With DFT-PBE, we obtain for AsLi2NPb [P4/mmm, tetragonal] (+0.5% biaxial strain in the (001) plane) (remark: without LO-TO splitting) a highest zone-center phonon frequency of 497 cm-1.
With DFT-PBE, we obtain for ordered AlAs0.5Sb0.5 [P-4m2, tetragonal] (-2% uniaxial strain along [110]) (remark: without LO-TO splitting) a highest zone-center phonon frequency of 354 cm-1.
With PET-OMat-S (machine-learned potential), we obtain for W3MoO12 [I4mm] (+1.5% biaxial strain in the (100) plane, other dimensions held) an energy relative to the unstrained cell of 8.849 meV/atom and a mean in-plane stress, positive in tension of 6.244 GPa.
With DFT-PBEsol, we obtain for wurtzite LiF [P63mc] (remark: without LO-TO splitting) a highest zone-center phonon frequency of 531 cm-1. Experiment gives LiF (Fm-3m) a highest zone-centre phonon of 305.2 cm⁻¹.
Calculations on InAlN2 [I-42d] with DFT-PBE yield an energy relative to the Cm structure of -44.23 meV/atom.
With PBE+D3(BJ), we obtain for S2ScTaTe2 [P3m1, trigonal] a density of states within about 0.2 eV of the Fermi level of 0.666 states/eV per atom.
With PBE+D3(BJ), we obtain for rhombohedral Bi2Se3 (at 3 GPa) a volume of 26.4 Å³/atom. In the lab, Bi2Se3 (R-3m) at ambient pressure shows a volume of 28.38 Å³/atom (diffraction).
Calculations on CuNaS [P4/nmm, tetragonal] with DFT-PBEsol yield a lowest optical phonon at the zone centre (negative if imaginary) of 93.15 cm⁻¹.
With PBE+D3, we obtain for Al2O6SnSr [I-42m, tetragonal] (at 6 GPa) a hole mass (harmonic mean over directions) of 1.198 m_e.
With DFT-PBEsol, we obtain for CuZr [Cm, monoclinic] (-1% biaxial strain in the (010) plane) a longest distance from Zr to its first shell of neighbours of 3.344 Å and a strain normal to the (010) plane of 0.960 %.
With DFT-PBEsol, we obtain for BiPd5Sn [R3m, rhombohedral] a density of states within about 0.2 eV of the Fermi level of 0.519 states/eV per atom.
Calculations on WSe3 [P4/nmm] with PW91 (remark: doubtful: it includes the strain energy of another functional's geometry) yield a formation energy of 0.13 eV/atom.
Calculations on Al3HgNi12 [P4/mmm, tetragonal] with DFT-PBE yield a density of 8.661 g/cm³, a mean distance to the nearest neighbour of 2.516 Å, a lattice constant a of 3.614 Å, a lattice constant c of 14.47 Å and a mean distance from the Hg site to its 12 nearest neighbours of 2.643 Å.
Calculations on HfSe4V [P2/m, monoclinic] (-0.75% biaxial strain in the (100) plane) with DFT-PBEsol yield a net magnetic moment of 0.19 μB/atom.
Calculations on tetragonal PbTiO3 [P4mm] with DFT-PBEsol yield a lattice constant a of 3.875 Å, a density of 7.997 g/cm³, a mean distance to the nearest neighbour of 1.999 Å and a shortest distance from Pb to another atom of 2.509 Å. Experiment gives PbTiO3 (P4mm) a = 3.903, c = 4.144 Å (tetragonal perovskite, 298 K) and a density of 7.72 g/cm³ (ceramic).
With DFT-r2SCAN, we obtain for γ-Ag3IS (remark: without LO-TO splitting) a highest zone-center phonon frequency of 247 cm-1.
Calculations on CO3Tl2 [C2/m, monoclinic] (+3% biaxial strain in the (010) plane) with mBJ yield a mean electron effective mass of 0.79 m_e.
With DFT-PBEsol, we obtain for AlCu [P4/mmm, tetragonal] (-1.5% uniaxial strain along [110]) a volume of 13.0 Å³/atom. In experiments on unstrained AlCu (C2/m), the volume is 14.03 Å³/atom (diffraction).
With HSEsol, we obtain for GeIn2Te4 [R3m, rhombohedral] a calculated band gap of 0.00 eV.
With MEAM (force field), we obtain for rock-salt TiN [Fm-3m] (-1% uniaxial strain along [110]) a volume of 9.5 Å³/atom. Measurements on unstrained TiN (Fm-3m) find a volume of 9.51 Å³/atom (diffraction).
With DFT-PBE, we obtain for ordered Cd0.5Mg0.5S [P3m1, trigonal] a shear modulus (Hill average) of 18.20 GPa, a Young's modulus (Hill average) of 49.08 GPa, an elastic constant C11 of 80.07 GPa, an elastic constant C12 of 44.75 GPa and an elastic constant C13 of 37.73 GPa.
With MACE-MPA-0 (machine-learned potential), we obtain for CeH6Sr [R-3m, rhombohedral] a lowest optical phonon at the zone centre (negative if imaginary) of 102.9 cm⁻¹.
Calculations on a 2D sheet of ordered Cd0.5Zn0.5Br2 (on the lattice of CdZnCl4) with PBEsol+D3(BJ) yield an electron affinity of 3.02 eV.
Calculations on a 2D sheet of PtTe2 (+0.75% uniaxial strain along a shortest lattice vector) with DFT-r2SCAN (remark: doubtful) yield a mean electron effective mass of 0.38 m_e.
With DFT (LDA), we obtain for CaOsSe3 [I4/mcm, tetragonal] (remark: doubtful: it includes the strain energy of another functional's geometry) a formation energy of -0.52 eV/atom.
With DFT-PBE, we obtain for Al2InO6Y [R32, rhombohedral] (on the lattice of LaYAl2O6) a mean distance to the nearest neighbour of 1.994 Å and a mean distance from the In site to its 3 nearest neighbours of 2.149 Å.
Calculations on INa [Pm-3m, cubic] with DFT (LDA) yield a calculated band gap of 2.19 eV. Experimentally, INa (Fm-3m) has a band gap of 5.9 eV (300 K, Tl-activated scintillator).
With DFT-r2SCAN, we obtain for Mg3Al2N4 [C2/c] (+2.4% uniaxial strain along [100]) (remark: doubtful) a hole mass (harmonic mean over directions) of 0.833 m_e.
With DFT-PBEsol, we obtain for O3-CrKS2 (-3.6% biaxial strain in the (0001) plane) a net magnetic moment of 0.75 μB/atom.
With rigid-ion Morse (force field), we obtain for Ca2O6SnTi [Pmm2, orthorhombic] (remark: doubtful) a lowest optical phonon at the zone centre (negative if imaginary) of 72.15 cm⁻¹.
Calculations on CHf2MoN2 [P-3m1, trigonal] with DFT-r2SCAN yield a density of states within about 0.2 eV of the Fermi level of 0.367 states/eV per atom.
With DFT-PBEsol, we obtain for HfNbO4 [P-4m2, tetragonal] (at 15 GPa) a density of states within about 0.2 eV of the Fermi level of 0.655 states/eV per atom.